| formula | space group | case | observed | functional | result |
|---|---|---|---|---|---|
| Sc5SbSe4 | Immm | - | - | r2SCAN | ρ(300 K) 56.2 uOhm cm |
| Zr2Se3 | C2/m | - | - | G0W0 from r²SCAN | G0W0/r2SCAN relative band narrowing at EF 0.00 %; occupied band width W_occ (G0W0 starting from r²SCAN) 6.73 eV; quasiparticle renormalization factor Z at EF from G₀W₀ on top of r²SCAN 0.68 |
| Mg3TeO6 | R-3 | - | - | r²SCAN+rVV10 | magnetization M 0.00 Bohr magnetons per atom |
| Cu3PSe2S2 | Pmn21 | - | - | r2SCAN | shear modulus of elasticity 34 GPa; elastic modulus (E) 90 GPa |
| MgGa2GeN4 | I-42m | - | - | evGW0 from r²SCAN | evGW0 direct band gap 3.96 eV |
| YSbSe3 | P21/m | - | - | r²SCAN+rVV10 | volume per atom 28.4 Å³/atom |
| ScIrSi | Pnma | - | - | r²SCAN+rVV10 | formation energy per atom -1.23 eV atom⁻¹ |
| Tb2SnS5 | Pbam | - | - | r2SCAN | bulk modulus B0 85 GPa |
| Ga-jadeite (NaGaSi2O6) | - | temperature: 300 | - | HSE06 | BTE-calculated κ_latt in the direction of easiest heat flow at room temperature (DFT-HSE06) 8.28 W m⁻¹ K⁻¹; mean lattice contribution to the thermal conductivity at room temperature with all elements monoisotopic (Boltzmann equation, HSE06) 6.14 W m⁻¹ K⁻¹; relative contribution of four-phonon processes to the scattering of heat-carrying modes at room temperature, from the Boltzmann transport equation with HSE06 8.8 %; phonon mean free path at which the normalized cumulative κL reaches 0.5 (BTE with HSE06, T = 300 K) 24.1 nm; κ_lat (a axis, 300 K, HSE06 BTE) 4.93 W m⁻¹ K⁻¹; κL along b at room temperature (BTE, HSE06) 5.14 W m⁻¹ K⁻¹ |
| K2HfO3 | P63/mcm | - | - | G0W0 from r²SCAN, with spin-orbit coupling where it matters, at 300 K | m*_DOS (holes, G0W0) 2.71 m₀ |
| ErBiCl6 | C2 | - | - | r²SCAN, static, by perturbation theory | maximum static SHG coefficient for parallel polarizations 0.35 pm/V; powder-averaged static SHG coefficient 0.22 pm/V |
| Sr2NiWO6 | I4/m | start: r²SCAN | - | spin-polarised G0W0 from r²SCAN (with r²SCAN+U's spin-orbit coupling added) | Eg (r²SCAN+G₀W₀+SOC) 3.70 eV; exchange splitting of the conduction band edge from G0W0 on top of r2SCAN including spin-orbit coupling 0.00 eV; r2SCAN+G0W0+SOC separation between the conduction band edge and the lowest unoccupied d state 0.00 eV |
| Ba2BiNbO6 | C2/m | - | Ba2BiNbO6 (double perovskite, R-3): band gap 2.8 eV (film, 300 K, UV-vis-NIR absorption) | DD-r²SCANH with spin-orbit coupling | calculated band gap 3.13 eV |
| CSe2 | Cmce | - | - | HSE06 | calculated lowest direct bandgap 2.64 eV |
| GeSi7 | P-43m | temperature: 600, bands: hse06, doping: 19 | - | Boltzmann transport with scattering in proportion to the density of states (r²SCAN's bands fitted to HSE06's, with spin-orbit coupling) | S (ne = 10¹⁹ cm⁻³, T = 600 K, τ⁻¹ ∝ DOS) -218 uV/K; Seebeck coefficient at 600 K and a hole concentration of 10¹⁹ cm⁻³ (scattering rate proportional to the DOS) 322 uV/K |
| LiLuTeS | P3m1 | - | - | r2SCAN | volume per atom 25.6 Å³/atom |
| ZnAlAsS | R3m | - | - | HSEsol | magnetization M 0.00 Bohr magnetons per atom |
| orthorhombic perovskite PrRuO3 | - | - | - | r²SCAN, quasi-harmonic to first order | average linear CTE at room temperature (r2SCAN) 5.4 10⁻⁶/K; mean linear CTE (300–1000 K, r2SCAN) 6.0 10⁻⁶/K; thermodynamic Gruneisen parameter γth at room temperature from the r2SCAN meta-GGA 1.13; constant-volume thermal pressure coefficient at room temperature from the r2SCAN functional 3.07 MPa/K |
| Te4O9 | R-3 | - | - | r²SCAN+rVV10 | κ_lat along the a axis at room temperature from the phonon Boltzmann equation in r2SCAN 3.67 W m⁻¹ K⁻¹; lattice thermal cond. κ_latt ∥ b (T = 300 K, r2SCAN, Boltzmann eq.) 3.67 W m⁻¹ K⁻¹; lattice thermal conductivity along [001] at room temperature obtained by solving the BTE with r2SCAN force constants 1.28 W m⁻¹ K⁻¹; phonon mean-free-path at a normalised accumulated thermal conductivity of 0.5 at room temperature (Peierls–Boltzmann equation, r²SCAN) 37.6 nm; isotropic average of the lattice thermal conductivity tensor at room temperature without isotopic disorder (phonon Boltzmann equation, r2SCAN meta-GGA) 2.89 W m⁻¹ K⁻¹; 4-phonon to total scattering rate ratio for heat-carrying modes (phonon BTE, r2SCAN, 300 K) 9.0 % |
| scheelite CaWO4 | - | - | shear modulus 37.4 GPa (scheelite, single crystal, 298 K, isotropic average), Young's modulus 96 GPa | r²SCAN+rVV10 | shear modulus of elasticity 39 GPa; elastic modulus (E) 103 GPa |
| CsCl-type LiAg | Pm-3m | (211) surface | - | r2SCAN | workfunction 3.21 eV |
| Cd3BeTe4 | I-42m | - | - | r²SCAN0 | magnetization M 0.00 Bohr magnetons per atom |
| ZnIn2SnP4 | I-42m | - | - | HSE06 with spin-orbit coupling where it matters, at 300 K | HSE06 electron DOS mass 0.10 m₀ |
| CaMg2F6 | C2/m | - | - | Boltzmann equation in r²SCAN | coherence fraction κC/(κP + κC) at room temperature from r2SCAN BTE calculations 11.00 %; max-to-min anisotropy ratio of the phonon thermal conductivity at room temperature from r²SCAN BTE calculations 1.59; r2SCAN BTE phonon thermal conductivity κph in the direction of poorest heat conduction at room temperature 4.12 W m⁻¹ K⁻¹; mean phonon Γ/ω at room temperature (r2SCAN BTE) 3.59 %; average lattice thermal conductivity at room temperature (r2SCAN) 5.2 W m⁻¹ K⁻¹ |